With r²SCAN+rVV10, we obtain for GeSb4Te4 (space group P-3m1) a mean atomic volume of 30.8 Å^3/atom.
Calculations on NbGaO4 (space group Pnc2) with DFT (r2SCAN) yield a mean atomic volume of 10.6 Å^3/atom. Experiment gives NbGaO4 (C2) a volume of 12.59 Å³/atom (diffraction).
With r²SCAN+U, we obtain for cubic perovskite NiRbF3 a mean atomic volume of 13.6 Å^3/atom. In experiments on NiRbF3 (P63/mmc), the volume is 14.10 Å³/atom (diffraction).
With DFT (r2SCAN), we obtain for AuAgF5 (space group P-1) a mean atomic volume of 15.3 Å^3/atom.
With DFT (r2SCAN), we obtain for CuEuSF (space group P4/nmm) a mean atomic volume of 16.3 Å^3/atom. Measurements on it find a volume of 16.85 Å³/atom (diffraction).
With r²SCAN+rVV10, we obtain for Ga2Mg2Se5 (space group P-3m1) a mean atomic volume of 23.2 Å^3/atom.
Calculations on LiMgAlH6 (space group P321) with DFT (r2SCAN) yield a mean atomic volume of 8.8 Å^3/atom.
With r²SCAN+rVV10, we obtain for Bi3SeI7 (space group P3m1) a mean atomic volume of 40.4 Å^3/atom.
Calculations on HgCu2GeTeSe3 (space group Cm) with r²SCAN+rVV10 yield a mean atomic volume of 24.1 Å^3/atom.
With DFT (r2SCAN), we obtain for CuLi2O2 (space group Immm) a mean atomic volume of 9.7 Å^3/atom. In experiments on it, the volume is 9.80 Å³/atom (diffraction).
Calculations on ZrScCuS4 (space group Imma) with DFT (r2SCAN) yield a mean atomic volume of 20.2 Å^3/atom.
With DFT (r2SCAN), we obtain for CrY4OS6 (space group Pmn21) a mean atomic volume of 19.4 Å^3/atom.
Calculations on Ru3Ca2O8 (space group C2/m) with DFT (r2SCAN) yield a mean atomic volume of 12.8 Å^3/atom.
Calculations on KLa2NbO6 (space group C2/m) with DFT (r2SCAN) yield a mean atomic volume of 15.8 Å^3/atom.
With DFT (r2SCAN), we obtain for AgGaS2 (space group Pna21) a mean atomic volume of 21.6 Å^3/atom. In experiments on AgGaS2 (I-42d), the volume is 21.30 Å³/atom (diffraction).
Calculations on VY3O7 (space group C2221) with DFT (r2SCAN) yield a mean atomic volume of 12.7 Å^3/atom.